Computed values

PBE predicts that Li2BiAsF12 in P-1, triclinic (+0.8% (001) biaxial strain) has an energy difference ΔE with respect to the unstrained lattice of 0.190 meV per atom and a mean in-plane stress (negative in compression) of 0.260 GPa.
rev-vdW-DF2 predicts that InCl3 in P21/c has an average distance from the Cl site to its first coordination shell of 2.426 Å.
LDA gives Bi6Te5Se in P3m1, trigonal (under uniaxial strain of -1% in the [1-100] direction) an energy difference ΔE with respect to the unstrained lattice of 0.562 meV per atom and a uniaxial stress σ (positive in tension) of -0.552 GPa.
HSE03 predicts that cuprite (cuprous oxide) (+2.4% (001) biaxial strain) has a theoretical Eg (direct) of 1.695 eV. Measurements on unstrained Cu2O (Pn-3m) find a band gap of 2.16 eV.
r2SCAN gives Na5Fe2Cr5O12 in C2, monoclinic a largest on-site spin moment of 3.610 μB.
LDA predicts that PtAgSnSb in Pmn21, orthorhombic (lattice fixed to that of CoAgSnSb) has a density of states within about 0.2 eV of the Fermi energy of 0.447 states/eV per atom.
GFN1-xTB (tight binding) predicts that In2Ga3N5 in C2 has a mean atomic volume of 14.4 A^3/atom.
PBE predicts that ordered Sn0.5Si0.5O2 in P-6m2, hexagonal (lattice fixed to that of GeSiO4) has an average nearest-neighbor distance of 1.605 Å and a mean distance d_avg of the 4 nearest atoms from the Sn site of 1.808 Å.
PBEsol gives HgZnPI in Pmm2, orthorhombic (+2% (001) biaxial strain) a mean atomic volume of 28.6 A^3/atom.
LDA predicts that high-temperature hexagonal cesium copper trichloride in P63/mmc, hexagonal has a density of states within about 0.2 eV of the Fermi energy of 1.294 states/eV per atom and a largest on-site spin moment of 0.000 μB. In the lab, CsCuCl3 (phase not stated) shows an ordered moment of 0.58 μB (for Cu, 4.2 K, neutron diffraction).
PBE predicts that FeNi in R-3m, rhombohedral has a net magnetic moment μ of 1.56 Bohr magnetons per atom. Experiment gives Fe0.5Ni0.5 (alloy, Fm-3m) a saturation moment per atom of 1.69 μB (experimental value quoted from Swartzendruber et al.).
PBE+D3(BJ) predicts that BiVTe4 in P-6m2 has a mean atomic volume of 27.1 A^3/atom.
SevenNet-l3i5 (machine-learned potential) predicts that ZrWAlC in P-3m1, trigonal (P3m1 configuration, 17% heteroatomic pairs) has a mean atomic volume of 15.5 A^3/atom.
MEAM (force field) gives MnCoNi6 in P4/mmm (-0.5% uniaxial strain along [001]) a mean atomic volume of 11.1 A^3/atom.
PBE gives ordered Ta0.875Nb0.125C in C2/m, monoclinic a theoretical band gap of 0.00 eV.
r2SCAN gives Pb6SeS2Te3 in P31m, trigonal a ΔHf of -0.43 eV atom⁻¹.
PBE+D3(BJ) gives AgAu5AlSn in R3m a ΔHf of -0.07 eV atom⁻¹.
PBE+D3(BJ) gives beta-silicon carbide a mean electronic dielectric constant ε∞ of 6.959, a directionally averaged long-wavelength refractive index of 2.638 and an optical anisotropy Δn (ne − no) of 0.000. Measurements on it find an electronic permittivity of 6.5 (3C) and a refractive index of 2.55 (3C). Measurements on SiC (moissanite, P63mc) find a size of the birefringence of 0.043 (synthetic).
r2SCAN predicts that AlGaO3 in R3c, rhombohedral (under biaxial strain of +3.6% in the (0001) plane, other dimensions fixed) (remark: without LO-TO splitting) has an ω_max(Γ) of 659 cm^-1.
PBE gives Fe3Pt2Ni3 in Pmmm, orthorhombic (under biaxial strain of +1% in the (010) plane, other dimensions fixed) a theoretical band gap of 0.00 eV.
EAM (force field) predicts that Ti2TaAl3 in Pmmm, orthorhombic (+2% (100) biaxial strain) (remark: doubtful: it relaxed to a cell whose proportions differ from the given one's by over 8%) has a mean atomic volume of 18.2 A^3/atom.
PBEsol+U gives a two-dimensional crystal of ZnSn3O4 (remark: doubtful) an E_vac − E_VBM of 5.36 eV.
TPSS predicts that β-quartz silica (P = 2.5 GPa) (remark: doubtful) has a harmonic mean of the directional hole effective masses of 2.646 m_0.
PBE predicts that Sc2Ga3BN6 in Cm, monoclinic (lattice fixed to that of Sc2Al3BN6) has an average nearest-neighbor distance of 1.834 Å and a mean distance d_avg of the 4 nearest atoms from the Ga site of 1.952 Å.
PBE gives BaMn2As2 in I4/mmm (spins alternating (110) planes) a net magnetic moment μ of 0.00 Bohr magnetons per atom.
PBE predicts that RuNbO4 in Cmmm, orthorhombic (P = 10 GPa) has a density of states within about 0.2 eV of the Fermi energy of 0.662 states/eV per atom and a spin polarization P close to the Fermi level of -22.77 %.
rev-vdW-DF2 predicts that Ti2SSe3 in P3m1 has a mean atomic volume of 21.3 A^3/atom.
PBE+U predicts that K3ScV2O8 in P-3m1, trigonal has a unit-cell edge length a of 5.850 Å and a c-axis length of 7.587 Å. Experiment gives it a = 5.764, c = 7.475 Å (293 K, diffraction).
PBE+D3(BJ) gives BiNbS2Se2 in P3m1 a density of states within about 0.2 eV of the Fermi energy of 0.795 states/eV per atom.
PBEsol0 predicts that PbSnPSb in R3m, rhombohedral has a theoretical Eg (direct) of 1.820 eV.
PBEsol predicts that La2ScAlO6 in C2/m (remark: doubtful: it includes the strain energy of another functional's geometry) has a ΔHf of -3.60 eV atom⁻¹.
PET-OMat-S+D3(BJ) (machine-learned potential) predicts that PbSi3Ge4 in Amm2 has a mean atomic volume of 23.6 A^3/atom.